Simulation summary

Formula  Space group  System  Functional  Remark  Result  measured
PdRuZr2  P4/mmm  -  r²SCAN  -  lattice constant a 3.257 Å; lattice constant c 6.769 Å; density 9.018 g/cm³; mean distance to the nearest neighbour 2.841 Å; shortest distance between two atoms 2.824 Å  -
TiHf2Se3Te3  P3m1  P replacing Te (PTe) (site 3 of 3), substitution level 1/12  rVV10  -  density of states within about 0.4 eV of the Fermi level 0.281 states/eV per atom  -
alpha-quartz GeO2  P3121  -  r2SCAN+D3(BJ)  -  volume 13.3 Å³/atom  volume = 13.54 Å³/atom (298 K, diffraction)
MoW2N3  P1  neutral Mo vacancy (VMo), 36-atom supercell, elemental reference states  PBEsol  -  defect formation energy -1.71 eV  -
Ag6Pd2Pt  C2/m  (100) face, 16.9-Å-thick slab  r²SCAN  -  density of states within about 0.2 eV of the Fermi level 0.289 states/eV per atom  -
Sn2AuNi2  P3m1  -  r²SCAN  -  lattice constant a 4.287 Å; lattice constant c 5.310 Å; density 10.84 g/cm³; mean distance to the nearest neighbour 2.578 Å; shortest distance between two atoms 2.501 Å  -
Fe6SiGe2  P-62m  (10-10) face, 5.6-Å-thick slab  HSE06  -  theoretical band gap 0.00 eV  -
ScTaC2  Pmmn  -  PBEsol  -  energy of formation -0.74 eV/atom  -
Ag2AuSn  P4/mmm  neutral Sn vacancy, 32-atom cell  PBEsol  -  density of states within about 0.4 eV of the Fermi level 0.306 states/eV per atom  -
Rh4ScMg  F-43m  neutral Mg vacancy (VMg), 24-atom supercell  PBEsol  -  mean outward shift of the defect site's first shell of neighbours -0.029 Å; largest shift of a host atom 0.213 Å  -
SnCuZr  P-6m2  Pb replacing Sn (PbSn), substitution level 1/12  r²SCAN  -  density of states within about 0.4 eV of the Fermi level 0.419 states/eV per atom  -
Al7InP2As6  Pm  neutral As self-interstitial (As(i)), 32-atom supercell  MGGAC  -  theoretical widest gap near the Fermi level 0.874 eV; theoretical gap between filled and empty levels 0.000 eV  -
InI2  -  (001) film, approximately 11 Å thick, with Cl on the outermost I sites  HSE12  -  theoretical band gap 3.06 eV  -
Ba3SiO5  I4/mcm  Co replacing Si (CoSi), substitution level 1/4  HSE06  -  theoretical gap between filled and empty levels 2.229 eV; net spin moment of the cell 5 μB; largest spin moment on one atom 3.150 μB  -
InSr5Ge2  Fmmm  -  BEEF-vdW  -  density of states within about 0.4 eV of the Fermi level 0.752 states/eV per atom  -
Mo3B2  P4/mbm  La substituting for Mo (12-fold site), 1 in 18  HSE06  -  density of states within about 0.4 eV of the Fermi level 0.446 states/eV per atom  -
Co5RhRu2  P3m1  Ni replacing Co (NiCo) (next to 12 Co), doped with 20% nickel  r²SCAN  -  density of states within about 0.4 eV of the Fermi level 0.962 states/eV per atom; spin polarisation near the Fermi level -21.75 %; net spin moment of the cell 8.504 μB; largest spin moment on one atom 2.029 μB  -
Pt5Co3  P4/mmm  Pd replacing Pt (PdPt) (site 3 of 3), doped with 10% palladium  r2SCAN+rVV10  -  density of states within about 0.4 eV of the Fermi level 0.783 states/eV per atom; spin polarisation near the Fermi level -54.08 %; net spin moment of the cell 16.14 μB; largest spin moment on one atom 2.248 μB  -
geikielite (MgTiO3)  R-3  H substituting for O, 1 in 24  PBEsol  -  theoretical widest gap near the Fermi level 3.248 eV; theoretical gap between filled and empty levels 0.245 eV  undoped MgTiO3 (R-3): band gap = 3.7 eV (298 K)
In3NP2  Cmc21  (110) face, 11.5-Å-thick slab  PBEsol  -  surface energy 0.59 J/m2  -
LuCuO2  R-3m  -  PBEsol  -  elastic constant C33 320.9 GPa; elastic constant C44 14.66 GPa; Poisson's ratio (Hill average) 0.371  -
Hf3O  P6322  (11-20) face, 13.8-Å-thick slab  PBEsol  -  surface energy 2.58 J/m2  -
ZnCd4S5  -  (010) film, parent-cubic {110} orientation, thickness of about 10 Å, with replacement of the outermost sulfur by tellurium  LDA  -  electron affinity 4.26 eV  -
La2Rh2Pd  P4/mbm  (101) surface, 3.4 Å film  r2SCAN+SOC  -  theoretical band gap 0.00 eV  -
Pb8S3SeTe4  R-3m  -  HSE06  -  theoretical widest gap near the Fermi level 0.969 eV; theoretical gap between filled and empty levels 0.969 eV  -
BiSnInMg  P4mm  (110) face, 14.6-Å-thick slab  MGGAC  doubtful  density of states within about 0.2 eV of the Fermi level 0.427 states/eV per atom  -
LiScSi2O6  C2/c  (001) surface, 5.0 Å film  HISS  -  theoretical smallest direct gap 5.686 eV  -
HfZr3VN5  I4mm  (110) surface, 9.0 Å film  r²SCAN  not the ground state  density of states within about 0.2 eV of the Fermi level 0.255 states/eV per atom; spin polarisation near the Fermi level 1.15 %; largest spin moment on one atom 2.043 μB  -
α-Ti  P63/mmc  Al substituting for Ti, 1 in 36  r²SCAN  -  lattice constant a 2.930 Å; lattice constant c 4.637 Å; mean distance from the doped site to its 12 nearest neighbours 2.876 Å; change in volume per atom -0.430 %  -
Al3CuAg4  P2/m  neutral Ag vacancy (VAg) (next to 4 Ag, 4 Al and 4 Cu), 32-atom supercell  HSE06  -  density of states within about 0.4 eV of the Fermi level 0.226 states/eV per atom  -
SrAl  R-3m  (11-20) surface, 11.2 Å film  r²SCAN  -  density of states within about 0.2 eV of the Fermi level 0.812 states/eV per atom  -
GeSiC  Cm  -  SevenNet-l3i5 (machine-learned potential)  doubtful: it relaxed to a cell whose proportions differ from the given one's by over 8%  volume 14.6 Å³/atom  -